Mn7FeNi8 (No. 69) by PET-OMat-S (machine-learned potential) (remark: without LO-TO splitting) → highest-frequency Γ mode without LO–TO splitting 266 cm⁻¹
InP (No. 140) by PET-OMAD-S (machine-learned potential) (remark: without LO-TO splitting) → highest-frequency Γ mode without LO–TO splitting 304 cm⁻¹ [experiment: InP (zinc blende (B3), F-43m): highest zone-centre phonon = 306.9 cm⁻¹ (confocal micro-Raman)]
defect chalcopyrite HgAl2Se4, (110) in-plane biaxial strain of +1.5% by PBEsol (remark: without LO-TO splitting) → highest-frequency Γ mode without LO–TO splitting 367 cm⁻¹
MgZnGe2O6 (No. 146) by SevenNet-l3i5 (machine-learned potential) (remark: without LO-TO splitting) → highest-frequency Γ mode without LO–TO splitting 658 cm⁻¹
ZnSc2TiO6 (No. 146) by MACE-MPA-0 (machine-learned potential) (remark: without LO-TO splitting) → highest-frequency Γ mode without LO–TO splitting 651 cm⁻¹
NbZr2GeO8 (No. 115) by MACE-MPA-0 (machine-learned potential) (remark: without LO-TO splitting) → highest-frequency Γ mode without LO–TO splitting 658 cm⁻¹
ScAlO3 (No. 161) by SevenNet-l3i5 (machine-learned potential) (remark: without LO-TO splitting) → highest-frequency Γ mode without LO–TO splitting 683 cm⁻¹
Sb2GaP2As (No. 156) by PBEsol (remark: without LO-TO splitting) → highest-frequency Γ mode without LO–TO splitting 377 cm⁻¹
Al2GeSiO7 (No. 8) by PBEsol (remark: without LO-TO splitting) → highest-frequency Γ mode without LO–TO splitting 1096 cm⁻¹
VS2, sheet by PET-OMat-S (machine-learned potential) (remark: without LO-TO splitting) → highest-frequency Γ mode without LO–TO splitting 419 cm⁻¹
TaSiCSn (No. 156) by MACE-MPA-0 (machine-learned potential) (remark: without LO-TO splitting) → highest-frequency Γ mode without LO–TO splitting 702 cm⁻¹
NbMo3 (No. 65) by PBEsol (remark: without LO-TO splitting) → highest-frequency Γ mode without LO–TO splitting 264 cm⁻¹